DFT results

Crystal; Symmetry; System; Functional; Remark; Result; experiment
B2 CoFe; Pm-3m; -2% axial strain in the [110] direction; WC; -; calculated band gap 0.0 eV; unstrained CoFe (phase not stated): band gap 0 eV (metallic, no gap)
Cd1 O3 Ti1; Pnma; -; r2SCAN; doubtful: it includes the strain energy of another functional's geometry; formation energy -2.5 eV/atom; Cd1 O3 Ti1 (R-3): formation enthalpy -1231 kJ/mol (298 K, Barin's thermochemical tables)
KCoF3; P4/mmm; +1.6% uniaxial strain along [110]; LDA; -; magnetic moment 0.0 μB/atom; -
Ba2 Bi1 O6 Ta1; P4/mmm; -; MACE-MPA-0 (machine-learned potential); -; volume 16 Å³/atom; -
Nb1 O4 W1; Pmn21; applied [100]–[001] shear of +1.5%; PBEsol; -; calculated band gap 0.0 eV; -
ordered AlSb0.2As0.8; R3m; -; PBEsol; -; formation energy -0.3 eV/atom; -
Cd1 Pb1 Te2; R-3m; (0001) biaxial strain, ε = -1.5%; r2SCAN+rVV10; -; density of states within about 0.2 eV of the Fermi level 0.066 states/eV per atom; -
ordered SnSe0.5Te0.5; -; sheet; rev-vdW-DF2; -; hole mass (harmonic mean over directions) 0.096 m_e; -